Computed values

AlCCrTi (#164), (10-10) facet, 5.1 Å slab
functional: GGA-PBEsol
remark: doubtful: it includes the strain energy of another functional's geometry
surface energy: 2.84 J/m2

Ga2NP (#115)
functional: GGA-PBE
density: 4.795 g/cm³
mean distance to the nearest neighbour: 2.127 Å
mean distance from N to its 4 nearest neighbours: 2.067 Å
mean distance from P to its 4 nearest neighbours: 2.309 Å

GeO2, slab cut parallel to the (0001) plane, approximately 10 Å thick, with Se on the outermost O sites
functional: HSE
remark: doubtful: the step to a band edge, which was taken from another method's bands, may not hold here
ionization energy: 5.66 eV

AsBaFe2P (#107), (100) facet, 7.8 Å slab
functional: revPBE
remark: doubtful
work function: 3.66 eV

O4SiSn (#113), O-site N (4-fold site), 12.5% N doping
functional: PBE+D3
net spin moment of the cell: 0.999 μB
largest spin moment on one atom: 0.256 μB

MoReS2Se2 (#8), isolated sheet, 1 ML
functional: PBE+D3(BJ)
energy of formation: -0.44 eV/atom

AgAl5 (C2/m), (100) surface, 7.1 Å film
functional: GGA-PBE
calculated band gap: 0.00 eV

GeSi3 (#26)
functional: GGA-PBEsol
remark: doubtful: the gap is so narrow that the bands may be crossed or inverted
calculated band gap: 0.14 eV

ε-NTa (#189), (10-10) facet, 7.5 Å slab
functional: GGA-PBEsol
surface energy: 3.00 J/m2

InLiO (#123), (110) facet, 6.4 Å slab
functional: PW91
density of states within about 0.2 eV of the Fermi level: 0.187 states/eV per atom

Ge2Si8Ta2W3 (#42)
functional: WC
remark: doubtful: it includes the strain energy of another functional's geometry
energy of formation: -0.35 eV/atom

alpha-GeTe, (11-20) facet, 10.4 Å slab
functional: GGA-PBEsol
ionization energy: 4.71 eV

BiKS2 (#123), (110) facet, 11.8 Å slab
functional: GGA-PBEsol
electron affinity: 4.22 eV

PbCa2F6 (P-3m1), (10-10) surface, 10.3 Å film
functional: PBE0@PBE
electron affinity: 1.34 eV

MoS4W (#187), S-site P (next to 3 Mo), 25% P doping
functional: DFT-LDA
remark: doubtful
net spin moment of the cell: 0.099 μB
largest spin moment on one atom: 0.062 μB

S7SeSn4 (#156)
functional: HSE06@PBE
calculated smallest direct gap: 2.074 eV

high-temperature clinoenstatite (MgO3Si)
functional: GGA-PBEsol
energy of formation: -2.91 eV/atom
measured: MgO3Si (enstatite, Pbca): formation enthalpy -1548.9 kJ/mol (298 K)

Pb4SeSTe2 (P4/mmm)
functional: r²SCAN
volume: 31.7 Å³/atom

MoSi8Ta2W (#35), Ta-site Nb (site 1 of 2), 25% Nb doping
functional: r2SCAN+rVV10
density of states within about 0.4 eV of the Fermi level: 0.231 states/eV per atom

rock-salt HfC (Fm-3m), (001) surface, 9.3 Å film
functional: GGA-PBE
mean distance to the nearest neighbour: 2.280 Å
distance between the film's outermost nuclei: 7.003 Å
shortest distance between two atoms: 2.237 Å

BiSb3Se2Te4 (#160)
functional: MACE-MPA-0+D3(BJ) (machine-learned potential)
elastic constant C44: 23.39 GPa
Poisson's ratio (Hill average): 0.274

MgO2Zn (#156), (11-20) facet, 6.6 Å slab
functional: PBE+D3(BJ)
electron affinity: 3.58 eV

TiSn3O8 (C222)
functional: GGA-PBE
lattice constant a: 5.610 Å
lattice constant b: 10.37 Å
lattice constant c: 5.614 Å

L12 AlZr3, (111) facet, 7.6 Å slab
functional: GGA-PBEsol
remark: doubtful: it includes the strain energy of another functional's geometry
surface energy: 1.89 J/m2

CuInSSe (#156), (11-20) facet, 8.0 Å slab
functional: GGA-PBE
mean distance to the nearest neighbour: 2.392 Å
distance between the film's outermost nuclei: 6.872 Å
shortest distance between two atoms: 2.327 Å

Bi2STe2 (#166)
functional: PET-OMAD-S+D3(BJ) (machine-learned potential)
lowest optical phonon at the zone centre (negative if imaginary): 43.10 cm⁻¹

HfSeTe, Se-site Sb in a sheet, 25% Sb doping
functional: r²SCAN
density of states within about 0.4 eV of the Fermi level: 0.209 states/eV per atom

Al2In3N7Sc2 (#160), N-site O (site 2 of 7), 4.76% O doping
functional: GGA-PBEsol
calculated widest gap near the Fermi level: 1.567 eV
calculated gap between filled and empty levels: 0.000 eV

orthorhombic GeS, isolated sheet, 4 monolayers
functional: LDA (VWN)
calculated band gap: 1.24 eV
measured: GeS (Pnma): band gap 1.6 eV (nanostructure, 60 layers, absorption edge)

C49 HfSi2 (#63), (100) facet, 3.7 Å slab
functional: GGA-PBEsol
surface energy: 2.16 J/m2

Ge3Si3N8 (Pm), Sn substituting for Si (site 2 of 3), 1 in 6
functional: GGA-PBEsol
substitution energy: 3.94 eV

Ge2Ni3 (#187)
functional: PET-OMat-S (machine-learned potential)
energy of formation: -0.26 eV/atom